Q: What does SOGGA11 give for Ag₆Cu in I4/mmm?
A: The average DOS within approximately ±0.4 eV of the Fermi level is 0.290 states/eV per atom.

Task: estimate the BEEF-vdW result for the (110) surface of ZrIrNiAl in F4̄3m (8.8 Å film).
Answer: average DOS within approximately ±0.2 eV of the Fermi level 0.678 states/eV per atom

Q: What does HSE06 hybrid DFT give for a neutral I vacancy (V_I) (2-fold site) in Zr₆CI₁₂ in R3̄ (38-atom cell)?
A: The calculated widest gap in the density of states around EF is 0.732 eV, the calculated occupied-unoccupied gap is 0.732 eV, the cell spin magnetic moment is 1 μ_B and the highest spin magnetic moment among all atomic sites is 0.222 μ_B.

Q: What does HSE06 hybrid DFT give for CuAgB₂C₈N₈ in F4̄3m?
A: The calculated bandgap energy is 4.80 eV.

Q: What does MACE-MPA-0 (machine-learned potential) give for Cd₂Mg₃ZnO₆ in Cm?
A: The bulk modulus K is 100 GPa.

Task: estimate the DFT-LDA result for Al substituting for Mn (site 2 of 2) in MnBi2S4 in P-1 (1 in 4) (remark: not the ground state; doubtful: the moment doesn't fit the electron count, so bands are partly filled on this k-mesh).
Answer: calculated widest gap in the density of states around EF 0.352 eV and calculated occupied-unoccupied gap 0.000 eV

Q: What does DFT (PBEsol) give for the (100) surface of TaMo in C2/m (7.9 Å film)?
A: The WF is 4.00 eV.

Task: estimate the rVV10 result for a Cl-on-Se substitution (Cl_Se) in 2H-NbSe₂ in P6₃/mmc (1 in 16) (remark: doubtful: the cells may differ in a second way, such as a distortion that only some of them made, so their differences needn't come from the stated change).
Answer: average DOS within approximately ±0.4 eV of the Fermi level 0.672 states/eV per atom

Q: What does HSE06 hybrid DFT give for Zr₄Ta₄Rh in I4/mmm?
A: The mean atomic volume is 19.3 Å3/atom.

Task: estimate the HLE17 result for a Cu-on-Ge substitution (Cu_Ge) in orthorhombic GeSe (1 in 16).
Answer: calculated widest gap in the density of states around EF 1.439 eV and calculated occupied-unoccupied gap 0.000 eV
When undoped GeSe (Pnma) is measured, the band gap is 1.13 eV (single crystal, room-temperature absorption).

Task: estimate the r²SCAN+rVV10 result for a Br-on-Te substitution (Br_Te) in Ag₂In₂Se₃Te in C2 (1 in 4).
Answer: calculated widest gap in the density of states around EF 0.331 eV and calculated occupied-unoccupied gap 0.000 eV

Q: What does HSE06 hybrid DFT give for Au substituting for Cu (site 1 of 2) in La3Cu2BiO8 in P4mm (1 in 4)?
A: The cell spin magnetic moment is 0.000 μ_B and the highest spin magnetic moment among all atomic sites is 0.556 μ_B.

Q: What does HSE06 hybrid DFT give for a neutral Sb vacancy (V_Sb) (5-fold site) in Sr₃Pd₄Sb₄ in Immm (33-atom cell)?
A: The average DOS within approximately ±0.4 eV of the Fermi level is 0.392 states/eV per atom.

Q: What does SevenNet-l3i5 (machine-learned potential) give for a neutral Zr vacancy (V_Zr) (next to 1 S, 4 Se and 1 Te) in a sheet of Zr₃S₂Se₃Te (27-atom cell, from the pure elements)?
A: The formation enthalpy is 4.95 eV.

Task: estimate the HISS result for the (101) surface of Sc₃PdGa₂ in P4/mmm (9.4 Å film).
Answer: average DOS within approximately ±0.2 eV of the Fermi level 0.479 states/eV per atom

Task: estimate the AM05 result for the (100) surface of TiRhPtZn in I4̄m2 (4.0 Å film) (remark: doubtful: it includes the strain energy of another functional's geometry).
Answer: surface energy γ 2.42 J/m2

Q: What does DFT-LDA give for the (101̄0) surface of SrIn₅ in P6/mmm (4.5 Å film) (remark: doubtful)?
A: The WF is 4.08 eV.

Task: estimate the HSEsol result for a Ga-on-Si substitution (Ga_Si) in wadsleyite (Mg₂SiO₄) in Imma (1 in 4).
Answer: calculated widest gap in the density of states around EF 4.470 eV, calculated occupied-unoccupied gap 1.583 eV, cell spin magnetic moment 1 μ_B and highest spin magnetic moment among all atomic sites 0.659 μ_B
Experimentally, undoped Mg2SiO4 (forsterite, Pnma) has a band gap of 7.8 eV.

Q: What does r2SCAN meta-GGA give for a Cl-on-As substitution (Cl_As) in B3 AlAs (1 in 27) (remark: doubtful)?
A: The ΔE_sub is 2.30 eV.

Task: estimate the DFT-LDA result for a S-on-As substitution (S_As) (site 2 of 5) in Ga₃Al₃PAs₅ in P1 (1 in 10) (remark: doubtful: it includes the strain energy of another functional's geometry).
Answer: ΔE_sub -0.23 eV

Q: What does HSE06 hybrid DFT give for CsNa₂Li₃Bi₂ in P3m1?
A: The mean atomic volume is 32.4 Å3/atom.

Task: estimate the DFT (PBEsol) result for a neutral O vacancy (next to 2 Ti) in BaTiO3 in Pm (30-atom cell) (remark: doubtful: the moment doesn't fit the electron count, so bands are partly filled on this k-mesh).
Answer: cell spin magnetic moment 1.378 μ_B and highest spin magnetic moment among all atomic sites 0.164 μ_B

Q: What does HSE06 hybrid DFT give for CaHfIrGa in F4̄3m?
A: The Voigt-Reuss-Hill Poisson ratio ν_VRH is 0.304, the polycrystalline longitudinal elastic wave velocity vl is 4.360 km s⁻¹, the polycrystalline transverse sound velocity is 2.313 km s⁻¹ and the Debye temperature from elastic constants is 295.4 K.

Q: What does r2SCAN meta-GGA give for Zn substituting for Pd (site 4 of 5) in Sc3Pd12In in P4/mmm (8.33% Zn)?
A: The unit-cell edge length c is 16.15 Å, the average distance from the impurity site to the 12 nearest atoms is 2.832 Å and the atomic volume change ΔΩ/Ω0 is -0.137 %.

Q: What does MACE-MPA-0 (machine-learned potential) give for a Si-on-Ga substitution (Si_Ga) in Y₅Cu₄Ga in P4/mmm (1 in 4)?
A: The ΔE_sub is 0.11 eV.

Q: What does r2SCAN meta-GGA give for the (010) surface of Rh5Si3 in Pbam (15.2 Å film)?
A: The calculated bandgap energy is 0.00 eV.

Q: What does DFT (PBEsol) give for Sc₃Ti₃Zn₇ in R3m?
A: The average DOS within approximately ±0.4 eV of the Fermi level is 1.086 states/eV per atom, the spin polarization around the Fermi energy is 11.27 %, the highest spin magnetic moment among all atomic sites is 1.209 μ_B and the ΔE_mix vs. R3̄m Sc₆Zn₇ and R3̄m Ti₆Zn₇ is 39.10 meV atom⁻¹.

Q: What does SevenNet-0 (machine-learned potential) give for CoPdNi₂ in P6̄m2?
A: The E_f is 0.07 eV atom⁻¹.

Q: What does HSE06 hybrid DFT give for an As-on-S substitution (As_S) in Mg₂OS in Pmmn (1 in 8)?
A: The ΔE_sub is 3.37 eV.

Q: What does PET-OMat-S (machine-learned potential) give for MgNi₂As in Cmcm?
A: The E_f is -0.32 eV atom⁻¹.

Task: estimate the r2SCAN meta-GGA result for a slab cut parallel to the (101̄0) plane of TaPd₃ (about 14 Å thick ({10-10} on the underlying hexagonal axes)).
Answer: calculated bandgap energy 0.00 eV

Task: estimate the HSE06 hybrid DFT result for the (010) surface of AuAg₄Al in Cmmm (6.3 Å film) (remark: doubtful: the k-mesh, or the interpolation on it, may be too coarse).
Answer: WF 4.32 eV